Simulation summary

In the lab, NaF (Fm-3m) shows a band gap of 11.5 eV (approximate value). Calculations on rock-salt NaF in Fm-3m with SCAN yield a calculated lowest direct bandgap of 7.38 eV. Calculations on alunite (KAl$_3$(SO$_4$)$_2$(OH)$_6$) with r2SCAN+D4 yield a longitudinal sound speed c$_l$ of 7.07 km s⁻¹, a shear sound velocity of 4.41 km s⁻¹ and a Debye temperature θ$_D$ of 677 K. In experiments on CsYCdSe3 (Cmcm), the optical gap is 2.54 eV (for light along the 11.1 Å axis, at an unstated temperature, by optical absorption, on a single crystal). Calculations on CsYCdSe$_3$ in Cmcm (on the r2SCAN+rVV10 structure) with G0W0 from r2SCAN, plus r2SCAN's shift by spin-orbit coupling yield a calculated band gap of 3.6 eV. Experimentally, ZnGeP2 (I-42d) has a volume of 20.05 Å³/atom (diffraction). Calculations on chalcopyrite-type ZnGeP$_2$ with r2SCAN+rVV10 yield an average volume per atom of 20 Å³ per atom. When Co2TiGa (Fm-3m) is measured, the formation enthalpy is -217 kJ/mol (give or take 0.027, at 298 K, by direct synthesis calorimetry). With HSE06+D3, we obtain for Heusler Co$_2$TiGa a formation energy of -0.6 eV atom⁻¹. Calculations on Ag7PbP3S12 in P21/c with HSE06+D3 yield a unit-cell edge length a of 10.667 angstrom, a unit cell dimension b of 9.733 angstrom, a unit-cell parameter c of 20.880 angstrom and a unit cell parameter beta of 118.72 deg. When Si (Fd-3m) is measured, the shear modulus is 65 GPa, the Young's modulus is 160 GPa (diamond), the Poisson's ratio is 0.27 (single crystal, in (100) plane), the C11 is 165 GPa (cubic, single crystal, 298 K), the C12 is 63.93 GPa (diamond, 298 K, p-type, 410 ohm cm, ultrasound) and the C13 is 67.4 GPa (single crystal, sample axes, axes 1 and 2 not cube axes, laser ultrasonics group velocity). With BEEF-vdW, we obtain for Si a G$_{iso}$ of 65.2 GPa, a Young's modulus of a randomly oriented polycrystal of 158 GPa, a polycrystalline Poisson's ratio ν of 0.209, an elastic stiffness coefficient c$_{11}$ of 157 GPa, an elastic stiffness coefficient c$_{12}$ of 57.1 GPa and an elastic stiffness coefficient c$_{13}$ of 57.1 GPa. Measurements on YbP (Fm-3m) find a volume of 21.39 Å³/atom (diffraction). With vdW-DF2, we obtain for YbP in Fm-3m an average volume per atom of 24 Å³ per atom. With DFT-PBEsol, we obtain for Ba$_2$EuSbO$_6$ in Fm$\bar{3}$m a magnetization M of 0.6 μB/atom. Experimentally, TaC (Fm-3m) has a C44 of 190 GPa (B1, single crystal, neutron data). Calculations on B1 TaC with BLYP yield an elastic stiffness coefficient c$_{33}$ of 641 GPa, an elastic stiffness coefficient c$_{44}$ of 169 GPa and an elastic stiffness coefficient c$_{66}$ of 169 GPa. In experiments on Mo2C (Pbcn), the formation enthalpy is -52.3 kJ/mol (orthorhombic, 298 K). Calculations on orthorhombic Mo$_2$C with PET-MAD (a learned potential that was trained on r2SCAN), at its own relaxed structure and not DFT's yield a formation energy of -0.1 eV atom⁻¹. In experiments on InSb (F-43m), the formation enthalpy is -0.158 eV/atom (cubic, 298 K). Calculations on InSb with AM05 yield a formation energy of -0.1 eV atom⁻¹. Calculations on SrCd2Sb2 in P-3m1 with r2SCAN0 yield a calculated band gap of 1.4 eV. Calculations on Cs$_2$ZnGe$_3$S$_8$ in P2$_1$/c with DFT-HSE06 (remark: it relaxed far from the starting structure) yield a formation energy of -0.8 eV atom⁻¹. Calculations on BaNd$_2$ZnO$_5$ in I4/mcm with revPBE+D3 (remark: of the electrons alone, at long wavelengths) yield a refractive index of 2.19 and a refractive index anisotropy (Δn) of 0.0206. When Lu5Si3 (P63/mcm) is measured, the volume is 22.35 Å³/atom (diffraction). Calculations on Lu5Si3 in P63/mcm with vdW-DF-cx yield an average volume per atom of 22 Å³ per atom. Experimentally, CuI (F-43m) has a formation enthalpy of -67.8 kJ/mol (marshite, 298 K). Calculations on marshite (CuI) with optB88-vdW yield a formation energy of -0.2 eV atom⁻¹. With r2SCAN+rVV10, we obtain for wolframite-type ZnWO$_4$ an elastic stiffness coefficient c$_{33}$ of 308 GPa, an elastic stiffness coefficient c$_{44}$ of 71.3 GPa and an elastic stiffness coefficient c$_{66}$ of 32.4 GPa. Experimentally, NdVO4 (I41/amd) has a highest zone-centre phonon of 871 cm⁻¹ (zircon, single crystal, 298 K, A1g, highest Raman-active mode). Calculations on NdVO4 in I41/amd with DFT-r2SCAN (remark: without LO-TO splitting) yield a highest phonon wavenumber at q = 0 (without LO–TO splitting) of 898 cm⁻¹. In the lab, Ba2YCu4O8 (Cmmm) shows a = 3.871, b = 27.231, c = 3.84 Å (295 K, diffraction, on the paper's own axes). With SCAN, we obtain for Ba$_2$YCu$_4$O$_8$ in Cmmm a unit-cell edge length a of 3.851 angstrom, a unit cell dimension b of 27.000 angstrom and a unit-cell parameter c of 3.854 angstrom. Calculations on YAl$_2$ in Fd$\bar{3}$m with rVV10 yield an elastic stiffness coefficient c$_{33}$ of 176 GPa, an elastic stiffness coefficient c$_{44}$ of 57.7 GPa and an elastic stiffness coefficient c$_{66}$ of 57.7 GPa. When Ba2YCu3O7 (Pmmm) is measured, the formation enthalpy is -2660 kJ/mol (solution calorimetry). Calculations on Ba$_2$YCu$_3$O$_7$ in Pmmm with MS2 yield a formation energy of -1.9 eV atom⁻¹. As measured, ZnO (P63mc) has a formation enthalpy of -348.28 kJ/mol, or -1.8048 eV/atom (zincite, 298 K). Calculations on ZnO with r2SCAN+D3 yield a formation energy of -1.6 eV atom⁻¹. As measured, Pd2HfIn (Fm-3m) has a = 6.534 Å (polycrystal, powder X-ray diffraction). With DFT-PBE, we obtain for L21 Pd$_2$HfIn a unit-cell edge length a of 6.600 angstrom. Experiment gives Ba (Im-3m) a volume of 62.50 Å³/atom (5 K, diffraction). Calculations on Ba in Im$\bar{3}$m with DFT-PBE yield an average volume per atom of 63 Å³ per atom. Experiment gives Fe2As (P4/nmm) a = 3.627, c = 5.973 Å (Cu2Sb type). Calculations on Fe$_2$As in P4/nmm with DFT-r2SCAN yield a unit-cell edge length a of 3.815 angstrom and a unit-cell parameter c of 5.772 angstrom. With r2SCAN0, we obtain for IrSi$_3$ in P6$_3$mc a magnetization M of 0.0 μB/atom. Calculations on Nb$_2$CAs MAX phase with rVV10 yield a formation energy of -0.6 eV atom⁻¹. Experimentally, CuCl (F-43m) has a highest zone-centre phonon of 166 cm⁻¹ (4.2 K, inelastic neutron scattering). Calculations on nantokite (CuCl) with r2SCAN0 (remark: without LO-TO splitting) yield a highest phonon wavenumber at q = 0 (without LO–TO splitting) of 160 cm⁻¹. Calculations on rock-salt ThC with RPBE yield an average volume per atom of 19 Å³ per atom. With r2SCAN+rVV10, we obtain for EuGa2Se4 in Fddd an E$_{coh}$ of 3.96 eV atom⁻¹. With r2SCANh, we obtain for 211 MAX phase Ti$_2$AlC an elastic stiffness coefficient c$_{33}$ of 304 GPa, an elastic stiffness coefficient c$_{44}$ of 123 GPa and an elastic stiffness coefficient c$_{66}$ of 132 GPa.